{"compound": "Au7Rh", "space_group": "Fm-3m", "method": "r²SCAN", "density of states within about 0.2 eV of the Fermi level [states/eV per atom]": 0.521}
{"compound": "Al2AsGaInP3", "space_group": "Pm", "method": "r²SCAN+D4", "volume [Å³/atom]": 22.1}
{"compound": "Ba2SSe7Sr2Ti2", "space_group": "P1", "method": "HSE", "calculated band gap [eV]": 2.68}
{"compound": "Al4SbSn", "space_group": "P4/mmm", "method": "DFT-LDA", "volume [Å³/atom]": 22.2}
{"compound": "Ba2O5W", "space_group": "Pnma", "method": "DSH", "calculated band gap [eV]": 5.50, "expt.": "band gap = 3.9 eV (powder, UV-vis diffuse reflectance)"}
{"compound": "F6NbV", "space_group": "I4/mmm", "method": "HSE", "remark": "doubtful", "calculated band gap [eV]": 2.21}
{"compound": "Al2As3Ga2Sb", "space_group": "Cmm2", "method": "GGA-PBEsol", "remark": "without LO-TO splitting", "highest zone-center phonon [cm-1]": 356}
{"compound": "Na2O", "space_group": "Fm-3m", "method": "GLLB-SC", "calculated band gap [eV]": 5.83}